Computed values

According to HISS, the MoZrSi (100) surface (Pnma) (10.4 Å thin film) has a vacuum work function of 2.87 eV.
At the r²SCAN level, the (100) surface of LaZr2Ir2 (I4/mmm) (9.0 Å film) shows an E_surf of 1.65 J m-2.
At the r²SCAN level, the Ti3Ge2 (100) surface (P4/mbm) (10.1 Å thin film) shows an average DOS within approximately ±0.2 eV of the Fermi level of 1.009 states/eV per atom.
According to PBEsol, the Ni4Pd4Rh (110) surface (I4/mmm) (16.8 Å thin film) has an average DOS within approximately ±0.2 eV of the Fermi level of 1.443 states/eV per atom, a spin polarisation near the Fermi level of -58.29 % and a maximum atom-resolved spin moment of 0.949 μ_B.
At the HSE06 level, a B_C center (4-fold site) in Ca3C3Cl2 (Cmcm) (16.7% B-doped) shows a calculated largest energy gap near the Fermi level of 1.222 eV and a calculated energy separation between the highest filled and lowest empty states of 0.000 eV.
At the LDA level, the BaSi2 (10-11) surface (P6/mmm) (14.5 Å thin film) shows an average DOS within approximately ±0.2 eV of the Fermi level of 0.432 states/eV per atom.
At the HSE06 level, ordered Hf0.5Zr1.5Au (P4mm) shows an average DOS within approximately ±0.2 eV of the Fermi level of 0.317 states/eV per atom.
At the HSE06 level, a Bi_Cu center (site 1 of 2) in V2Cu3O8 (P21/c) (sublattice concentration 1/6) (remark: not the ground state; doubtful) shows a calculated largest energy gap near the Fermi level of 2.212 eV. Measurements on undoped V2Cu3O8 (P-1) find a band gap of 2.18 eV (powder, diffuse reflectance).
At the TM level, Hg substituting for Al (5-fold site) in CaPt4Al6 (P-6m2) (1 in 18) (remark: doubtful: it includes the strain energy of another functional's geometry) shows a substitutional energy of 1.67 eV.
According to rMS-RPBEl, an atomically thin sheet of SnV2ZrSe8 (C2) (N = 2 layers) has a maximum atom-resolved spin moment of 1.388 μ_B.
At the PBEsol level, the FeHfGe (100) surface (P4/nmm) (9.6 Å thin film) shows a calculated band gap of 0.00 eV.
According to OFR2, a neutral Ta vacancy (site 1 of 2) in HfTa4VC4 (R-3m) (40-atom cell, from the pure elements) (remark: doubtful: it includes the strain energy of another functional's geometry) has a defect formation enthalpy ΔH_f of 5.54 eV.
According to r²SCAN, Co2LaSrO5 (P4/mmm) has a lattice constant a of 3.916 Å, a unit-cell parameter c of 7.421 Å, a calculated density of 6.194 g/cc, a mean NN distance of 2.082 Å and a mean bond length at the Sr site for 12-fold coordination of 2.854 Å.
At the PBEsol level, the MoTi4N4 (100) surface (I4/m) (9.9 Å thin film) shows an E_surf of 2.53 J m-2.
According to PET-OMat-S (machine-learned potential), Ni8PtPdCo4Mn2 (I-42m) has a Voigt–Reuss–Hill shear modulus of 85.40 GPa, an isotropic Young's modulus in the Voigt–Reuss–Hill (VRH) scheme of 216.5 GPa, a highest Γ-point phonon frequency of the simulation cell of 274.7 1/cm, a mixing energy relative to MnCo2PdNi4 and MnCo2PtNi4 in the P-4m2 structure of -1.215 meV per atom, an isotropic Poisson ratio (VRH) of 0.268 and a longitudinal sound velocity v_l (polycrystalline) of 5.193 km/s.
At the HSE06+D3 level, an atomically thin sheet of WSSe (Pnnm) (layer number N = 1) shows a calculated band gap of 2.31 eV. Experimentally, WSSe (P3m1) has an optical gap of 1.84 eV (film, 1 layer, photoluminescence band centre).
At the HSE06 level, an Ir_Co center in NiCoCaGe2 (I-4m2) (sublattice concentration 1/5) (remark: doubtful) shows a substitutional energy of -1.12 eV.
According to r²SCAN, a Zn_Ga center in GaCrF4 (C2/c) (sublattice concentration 1/6) has a net μ_spin per cell of 19 μ_B and a maximum atom-resolved spin moment of 2.846 μ_B.
According to HSE06, the TlCsF2 (010) surface (C2/m) (8.3 Å thin film) has an IP of 5.87 eV.
At the AM05 level, Nb2MnRu3 (P4/mmm) shows an average DOS within approximately ±0.4 eV of the Fermi level of 0.786 states/eV per atom, a spin polarisation near the Fermi level of 12.56 % and a maximum atom-resolved spin moment of 3.492 μ_B.
According to PBEsol, La2SrP (R3m) (remark: without LO-TO splitting) has a highest optical phonon frequency at Γ of 277 1/cm.
At the GAM level, a V_Zn^0 center (site 3 of 4) in Zn4Cd3O7 (R3m) (42-atom supercell) shows a net μ_spin per cell of 1.995 μ_B and a maximum atom-resolved spin moment of 0.347 μ_B.
According to DD-r2SCANH, an O_i^0 center in ordered Sn0.75Ge0.25O2 (Cm) (36-atom supercell) has a calculated largest energy gap near the Fermi level of 5.262 eV and a calculated energy separation between the highest filled and lowest empty states of 5.262 eV.
At the r²SCAN level, a Cr_V center in V3Te (Pm-3n) (sublattice concentration 1/24) shows a substitutional energy of 0.99 eV.
At the HSE06 level, PtSrBaGe (R3m) shows an average DOS within approximately ±0.4 eV of the Fermi level of 0.594 states/eV per atom.
At the HSE06 level, Ru substituting for Pt (site 3 of 3) in PtS (P42/m) (6.25% Ru) shows a calculated largest energy gap near the Fermi level of 1.074 eV and a calculated energy separation between the highest filled and lowest empty states of 1.074 eV. Experiment gives undoped PtS (P42/mmc) a band gap of 0.64 eV (thermal gap).
According to r²SCAN, a Si_B center in AlBN2 (P3m1) (sublattice concentration 1/9) has a net μ_spin per cell of 0.999 μ_B and a maximum atom-resolved spin moment of 0.095 μ_B.
According to r2SCAN+SOC, an Ag_Pd center in Au3Pd3Mg (P63/m) (sublattice concentration 1/12) (remark: doubtful: it includes the strain energy of another functional's geometry) has a substitutional energy of 0.30 eV.
According to r²SCAN, an Al_Zn center (4-fold site) in Zn8Cu3Sr3 (Immm) (12.5% Al-doped) has a lattice constant a of 4.307 Å, a b lattice parameter of 10.60 Å, a unit-cell parameter c of 12.37 Å, an average bond length at the dopant site (4 nearest neighbors) of 2.596 Å and a lattice volume change on a per-atom basis of 1.234 %.
At the PBEsol level, the (010) surface of Cd3HgSeTe3 (Cm) (9.1 Å film) shows an E_surf of 0.23 J m-2.
According to r²SCAN, a thin film exposing the (100) face of Sc4SiPS2 (ca. 10 Å thick, outermost scandium exchanged for lutetium) has a calculated band gap of 0.00 eV.
According to r2SCAN-L, a Ca_Ga^0 center (site 2 of 3) in Ga4ZnCu3Ca2 (P-4m2) (30-atom supercell) has an average DOS within approximately ±0.4 eV of the Fermi level of 0.420 states/eV per atom.